DFT results

We ran DFT (PBEsol) on AlAgIrMg in #216 and found that its bulk modulus is 143 GPa.
When GaSiO₃ in #162 is calculated with PET-OMat-S (machine-learned potential), the bulk modulus is 137 GPa.
When Pt8NiAu in P4/m is calculated with EAM (force field), the bulk modulus is 271 GPa.
When InAl₃S₄Se₂ in #8 is calculated with DFT (PBEsol), the bulk modulus is 26 GPa.
When GaScY₂N₄ in #160 is calculated with DFT (PBEsol), the bulk modulus is 186 GPa.
We ran DFT (PBEsol) on MgSiP₂O₈ in #12 and found that its bulk modulus is 99 GPa.
When Li2TiO3 in Imm2 is calculated with DFT (PBEsol), the bulk modulus is 115 GPa.
When VMo₂TaSi₄ in #25 is calculated with DFT (PBEsol), the bulk modulus is 197 GPa.
When CuIrCa₂C in #123 is calculated with PET-OMat-S (machine-learned potential), the bulk modulus is 76 GPa.
We ran SevenNet-0 (machine-learned potential) on In₄CdP₄Se in #160 and found that its bulk modulus is 54 GPa.
When ZrHfB₄ in #191 is calculated with DFT (PBEsol), the bulk modulus is 256 GPa.
We ran PET-OMat-S+D3(BJ) (machine-learned potential) on BiSn₂Cd₂As₃ in #5 and found that its bulk modulus is 41 GPa.
When GaNiMn in #107 is calculated with DFT (r2SCAN) (remark: doubtful), the bulk modulus is 123 GPa. As measured, GaNiMn (hexagonal, low-pressure, P63/mmc) has a bulk modulus of 93.7 GPa (300 K, synchrotron powder XRD in diamond anvil cell).
When Hg₂CdSeTe₂ in #119 is calculated with Stillinger-Weber (force field), the bulk modulus is 45 GPa.
When Zn₃HgS₃Se in #160 is calculated with B3LYP, the bulk modulus is 59 GPa.
We ran DFT (PBEsol) on Cr3Si-type NiV₃ and found that its bulk modulus is 219 GPa.